Simulation summary

LAK predicts that rutile MgF2 has an a-axis length of 4.607 Å and a unit-cell parameter c of 3.040 Å. In experiments on it, a = 4.625, c = 3.052 Å (diffraction).

BEEF-vdW predicts that monoclinic Sm2Mn3Sb4S12 (C2/m) has an E_form of -0.8 eV per atom.

revTPSS gives L21 Ni2TiGa a site-resolved spin magnetic moment of Ni of 0.00 μ_B and a site-resolved spin magnetic moment of Ti of 0.00 μ_B.

BEEF-vdW gives cubic KNbO3 an E_form of -2.5 eV per atom. As measured, KNbO3 (orthorhombic perovskite, Amm2) has a formation enthalpy of -1336 kJ/mol, or -2.769 eV/atom (powder, 298 K, oxide melt solution calorimetry with thermochemical cycle).